Calculations on Ti3MoSi2C6 (space group C2) with GGA-PBEsol yield a mean atomic volume of 12 Å³ per atom.
Calculations on vacancy-ordered double perovskite Rb2PtCl6 with r²SCAN yield a mean atomic volume of 28 Å³ per atom. Measurements on it find a volume of 26.82 Å³/atom (diffraction).
With PET-OMat-S (machine-learned potential), we obtain for Nb2Se3 (space group P21/m) a mean atomic volume of 21 Å³ per atom. When Nb2Se3 (P21/m) is measured, the volume is 20.02 Å³/atom (diffraction).
With GGA-PBE, we obtain for NiAs-type MgTe a mean atomic volume of 27 Å³ per atom. Experiment gives MgTe (P63mc) a volume of 33.00 Å³/atom (diffraction).
With SevenNet-0 (machine-learned potential), we obtain for Zr3Ti3NiAl2 (space group Amm2) a mean atomic volume of 18 Å³ per atom.
With PBE+D3(BJ), we obtain for 3R-MoS2 (space group R3m) a mean atomic volume of 17 Å³ per atom. Experimentally, it has a volume of 17.68 Å³/atom (diffraction).
With MACE-MPA-0 (machine-learned potential), we obtain for CdZn3O4 (space group Amm2) a mean atomic volume of 14 Å³ per atom.
With PBEsol+D3(BJ), we obtain for AlSb (space group F-43m) a mean atomic volume of 28 Å³ per atom. In experiments on it, the volume is 28.86 Å³/atom (diffraction).
With GFN1-xTB (tight binding), we obtain for ordered AlAs0.5P0.5 (space group P-4m2) a mean atomic volume of 21 Å³ per atom.
With GGA-PBE, we obtain for HfGa (space group P-6m2) a mean atomic volume of 20 Å³ per atom. Experiment gives HfGa (Pbcm) a volume of 18.35 Å³/atom (diffraction).
Calculations on Fe2CoNi (space group Imm2) with GGA-PBE yield a mean atomic volume of 11 Å³ per atom.
Calculations on ScAuSi (space group P-62m) with GGA-PBEsol yield a mean atomic volume of 17 Å³ per atom. As measured, ScAuSi (P-6m2) has a volume of 17.42 Å³/atom (diffraction).
With PET-MAD-S 1.6 (machine-learned potential), we obtain for rock-salt CaSe (space group Fm-3m) a mean atomic volume of 26 Å³ per atom.
With GGA-PBEsol, we obtain for GaVC2 (space group P63mc) a mean atomic volume of 12 Å³ per atom.
Calculations on RuIr3 (space group Pm-3m) with GGA-PBE yield a mean atomic volume of 14 Å³ per atom.
Calculations on MgZn2Te3 (space group Imm2) with r²SCAN+D3(BJ) yield a mean atomic volume of 30 Å³ per atom.